Q: What does r2SCAN give for ilmenite-type MnGeO3 (space group No. 148) ([0001] axis strained uniaxially by -1.2%)?
A: The total magnetic moment per atom is 0.0 Bohr magnetons per atom.

Task: estimate the PBE result for SnAlCr4C2 (space group No. 187) (+1.2% equibiaxial strain in (0001)).
Answer: total magnetic moment per atom 0.4 Bohr magnetons per atom

Task: estimate the PBEsol result for Fe2Co6NiSi3 (space group I4/mmm).
Answer: total magnetic moment per atom 1.0 Bohr magnetons per atom

Task: estimate the PBEsol result for Fe2Mn3LiO8 (space group No. 160) (3 GPa).
Answer: total magnetic moment per atom 0.9 Bohr magnetons per atom

Q: What does LDA give for Co2LaAs2 (space group No. 139) (cell parameters taken from LaCo2P2)?
A: The total magnetic moment per atom is 0.0 Bohr magnetons per atom.
Experiment gives Co2LaAs2 (I4/mmm) a net moment of 0.176 μB/atom (with 1.98 Co atoms per formula unit, at 10 K, from the magnetisation in a field, on a polycrystal).

Task: estimate the LDA result for SnMnLi2S4 (space group No. 121).
Answer: total magnetic moment per atom 0.6 Bohr magnetons per atom

Task: estimate the PBE result for Co3RuGeSi3 (space group No. 146).
Answer: total magnetic moment per atom 0.1 Bohr magnetons per atom

Task: estimate the SCAN result for SbFeO2F2 (space group No. 15).
Answer: total magnetic moment per atom 0.0 Bohr magnetons per atom

Q: What does PBE+D3(BJ) give for V2S2SeTe (space group No. 156)?
A: The total magnetic moment per atom is 0.3 Bohr magnetons per atom.

Task: estimate the TPSS result for half-Heusler NiMnSb (space group F-43m) (+1.2% uniaxial strain along [001]).
Answer: total magnetic moment per atom 1.3 Bohr magnetons per atom
In the lab, unstrained NiMnSb (cubic, F-43m) shows a saturation moment per atom of 1.31 μB (low temperature).

Task: estimate the PBEsol result for VTiO4 (space group No. 113) (+3% biaxial strain in (100), no Poisson relaxation).
Answer: total magnetic moment per atom 0.2 Bohr magnetons per atom

Task: estimate the r2SCAN result for NiMn3N (space group No. 115).
Answer: total magnetic moment per atom 0.0 Bohr magnetons per atom